Computed values

r²SCAN run on cubic Zr3PbO4F6 (Fm-3m), pressurized to 12 GPa finished: volume = 11.0 Å³ per atom
PW91 run on tetragonal NbAs (I41md), (110) biaxial strain, ε = +2% finished: volume = 18.3 Å³ per atom [experiment: unstrained NbAs (I41md): volume = 17.39 Å³/atom (diffraction)]
PET-OMat-S (machine-learned potential) run on hexagonal In2ZnLu2Li (P-6m2) finished: volume = 22.1 Å³ per atom
PET-MAD-S 1.6 (machine-learned potential) run on cubic In4ZnCdO8 (F-43m), pressurized to 20 GPa finished: volume = 12.0 Å³ per atom
PBE run on tetragonal Nb2SiC (P4/mmm) finished: volume = 14.2 Å³ per atom
PBE run on hexagonal TaP (P63/mmc) finished: volume = 15.8 Å³ per atom
PBEsol run on tetragonal RuCoSi2 (P4mm), pressurized to 3 GPa finished: volume = 11.9 Å³ per atom
r²SCAN run on orthorhombic Al4NiCo2Ir (Pmmm), (001) biaxial strain, ε = -1.5% (remark: doubtful) finished: volume = 11.9 Å³ per atom